Simulation summary

| Formula | Space group | Case | measured | Functional | Remark | Net moment [μB per atom] |
|---|---|---|---|---|---|---|
| ordered Cu2Zn0.5Cd0.5O4 | No. 216 | - | - | v2-sregTM | - | 0.57 |
| ErFeGa5 | P4/mmm | - | - | HSE03 | - | 0.69 |
| V2GaS4 | No. 141 | +2% strain along [110], no Poisson relaxation | - | r²SCAN | - | 0.00 |
| BaFe4O7 | No. 176 | - | - | r²SCAN | not the ground state | 1.67 |
| Pd2Co3Pt2Ni | No. 119 | - | - | r²SCAN | - | 1.09 |
| Mo2VSe2Te4 | No. 156 | - | - | HSE | - | 0.11 |
| V2MoSe2Te4 | No. 156 | - | - | r2SCAN+rVV10 | - | 0.22 |
| PuGa | No. 221 | - | - | r2SCAN+SOC | - | 2.63 |
| RuCuAl | No. 74 | +1% axial strain in the [001] direction | - | r²SCAN | - | 0.31 |
| Na2AlFeO4 | No. 10 | - | - | GGA-PBEsol | - | 0.00 |
| W4Ru3Co | No. 139 | in the unit cell of Ta4Ru3Co | - | r²SCAN | - | 0.25 |
| NiFe | P42/mmc | started as P42/mmc | NiFe (alloy, Fm-3m): saturation moment per atom 1.64 μB (magnetic induction) | r2SCAN+rVV10 | - | 1.77 |
| Heusler MnNi2Sb | - | - | saturation moment per atom 0.925 μB (low-temperature magnetization) | LDA (VWN) | - | 0.96 |
| Pt4Fe4Ga | No. 139 | - | - | HSE | - | 1.55 |
| MoReS4 | No. 187 | - | - | rev-vdW-DF2 | - | 0.05 |
| CsOsF6 (cesium hexafluoroosmate(V)) | No. 166 | - | - | r2SCAN+SOC | - | 0.36 |
| ZnFe2O4 (zinc ferrite) | No. 141 | - | - | WC | - | 0.00 |
| Sc2TiVO6 | R3 | - | - | r2SCAN+rVV10 | not the ground state | 0.30 |
| NiAlAsSe | No. 160 | in the unit cell of ZnAlAsSe | - | LDA | doubtful | 0.00 |
| BaCaMnO4 | No. 107 | +1.5% strain along [001], no Poisson relaxation | - | r²SCAN | - | 0.00 |
| MnGe3S2Te2 | R-3m | - | - | r²SCAN | - | 0.62 |
| PtCo4Pd | No. 156 | - | - | OFR2 | - | 1.28 |
| LiFeI4 | No. 10 | collinear AFM, moments changing sign from one (100) plane to the next | - | vdW-DF-cx | doubtful: a label or description may not fit the structure that was computed | 0.00 |
| MoVTe4 | No. 164 | +1% equibiaxial strain in (0001) | - | rev-vdW-DF2 | - | 0.14 |